Ba2GeP2 [P21/c]; r²SCAN; ΔH_f: -1.05 eV atom⁻¹
Fe3Ge2In [P6/mmm]; r²SCAN; ΔH_f: 0.01 eV atom⁻¹
cubic Br6Cs2Hf; r²SCAN; ΔH_f: -1.93 eV atom⁻¹; vs measured: formation enthalpy -1793 kJ/mol (298 K)
GdTe3 [Cmcm]; r²SCAN+rVV10; ΔH_f: -1.09 eV atom⁻¹; vs measured: formation enthalpy -385.9 kJ/mol (298 K, EMF of concentration cells against a GdTe electrode)
AuPt4Zn [Cmmm]; r²SCAN; ΔH_f: -0.19 eV atom⁻¹
O16PtSi7 [C2]; r²SCAN; ΔH_f: -2.60 eV atom⁻¹
Pr2GaSe [Cmcm]; r²SCAN; ΔH_f: -1.43 eV atom⁻¹
Cu2HgS2Se2Sn [C2]; HSE06+D3; ΔH_f: -0.37 eV atom⁻¹
RuSb3Zr5 [P63/mcm]; r²SCAN; ΔH_f: -0.72 eV atom⁻¹
AlInS4Zn [P21/m]; r²SCAN+rVV10; ΔH_f: -1.01 eV atom⁻¹
melilite-type Ba2Ge2MgO7; HSE06; ΔH_f: -2.47 eV atom⁻¹
MoO4W [Cmmm]; r²SCAN+U; ΔH_f: -2.11 eV atom⁻¹
Cu7In8NaTe16 [I-4]; HSEsol; ΔH_f: -0.42 eV atom⁻¹
AsCZr2 [P63/mmc]; r²SCAN; ΔH_f: -1.14 eV atom⁻¹
MgSe8Zn7 [F-43m]; HSE06; ΔH_f: -0.94 eV atom⁻¹
BeLa3S7Sc [P63]; r²SCAN; ΔH_f: -2.19 eV atom⁻¹